formula  space group  case  theory  remark  result  measured
MgZrCo₄  F-43m  -  GGA-PBEsol  -  lattice constant a 6.743 Å; density 7.611 g/cm³; mean distance to the nearest neighbour 2.515 Å; mean distance from Co to its 6 nearest neighbours 2.384 Å  -
LaCuHgAu  Amm2  1/1 SL  vdW-DF-C09  -  calculated band gap 0.00 eV  -
ordered ZnTe₀.₅Se₀.₅  I-42d  -  r²SCAN  -  formation energy -0.69 eV per atom  -
VAgAu  Cm  1 + 1 superlattice  HSE  -  calculated band gap 0.00 eV  -
Ta6RhSb  P-4m2  2 + 2 superlattice  r²SCAN  -  density 15.40 g/cm³; mean distance to the nearest neighbour 2.647 Å; lattice constant a 5.206 Å; lattice constant c 10.43 Å; mean distance from Rh to its 12 nearest neighbours 2.891 Å; mean distance from Sb to its 12 nearest neighbours 2.934 Å  -
Ir4SiGe  Pmc21  1 + 1 superlattice  GGA-PBEsol  -  volume 13.7 Å³ per atom  -
CaCoAuGe₂  I-4m2  -  GGA-PBEsol  -  longitudinal speed of sound in a polycrystal 4.268 km/s; transverse speed of sound in a polycrystal 2.241 km/s; elastic Debye temperature 285.6 K  -
ordered Mo₀.₅W₀.₅Ge₂  Cmme  2/2 SL  PET-OMat-S (machine-learned potential)  -  volume 15.4 Å³ per atom  -
IrSn₂  Fm-3m  -  PET-OMAD-S (machine-learned potential)  -  volume 21.2 Å³ per atom  volume = 21.22 Å³/atom (diffraction)
Fe₃Pd₂Pt₂Ni  I4mm  1/1 SL  EAM (force field)  -  shear modulus (Hill average) 55.23 GPa; Young's modulus (Hill average) 150.6 GPa; highest zone-centre vibration of the computed cell 243.9 cm⁻¹; Poisson's ratio (Hill average) 0.364; longitudinal speed of sound in a polycrystal 4.412 km/s; transverse speed of sound in a polycrystal 2.042 km/s  -
PdAg₂Se  Cmcm  -  TPSS  doubtful: it includes the strain energy of another functional's geometry  formation energy -0.09 eV per atom  -
Fe₄Co₂SiGe  P-4m2  1/1 SL  GGA-PBEsol  doubtful: two programs disagree under PBEsol  reflectance at 589 nm 62.68 %; extinction coefficient at 589 nm 4.067; extinction coefficient at 193 nm 1.911  -
W2IrCo  P4/mmm  -  r2SCAN+rVV10  doubtful: it includes the strain energy of another functional's geometry  formation energy -0.05 eV per atom  -
HoCsS2  R-3m  -  GGA-PBEsol  not the ground state  largest spin moment on one atom 3.817 μB  -
YbPdPtPb  P4/mmm  2/2 SL  GGA-PBEsol  doubtful: two programs disagree under PBEsol  volume 19.1 Å³ per atom  -
Zr₈MnNi  C2/m  1/1 SL  GGA-PBEsol  -  density of states within about 0.4 eV of the Fermi level 1.204 states/eV per atom  -
Ca₄Zn₂Al  R-3m  -  GGA-PBEsol  -  density of states within about 0.4 eV of the Fermi level 0.671 states/eV per atom  -
MgHf₂C  R-3m  -  OFR2  -  formation energy -0.58 eV per atom  -
BaPtGaGe2  I4mm  -  MACE-MPA-0 (machine-learned potential)  -  shear modulus (Hill average) 32.66 GPa; Young's modulus (Hill average) 84.54 GPa; elastic constant C11 115.2 GPa; elastic constant C12 40.78 GPa; elastic constant C13 46.75 GPa; elastic constant C33 117.8 GPa  -
NiCo₃Al₂  P4/mmm  -  LDA  -  density of states within about 0.4 eV of the Fermi level 1.035 states/eV per atom; spin polarisation near the Fermi level -43.55 %; largest spin moment on one atom 0.855 μB  -
LuBiO₄  C2/c  -  GGA-PBEsol  -  formation energy -2.05 eV per atom  -
NiPdSi  P4/nmm  -  LAK  -  density of states within about 0.4 eV of the Fermi level 0.168 states/eV per atom  -
Ti₂ZnCdMg₄  P4/mmm  1/1 SL  GGA-PBEsol  not the ground state; doubtful  calculated band gap 0.00 eV  -
Pt₂Pd₂Fe₃Co₃  Pmm2  1/1 SL  HSE12  -  magnetic moment 1.76 μB per atom  -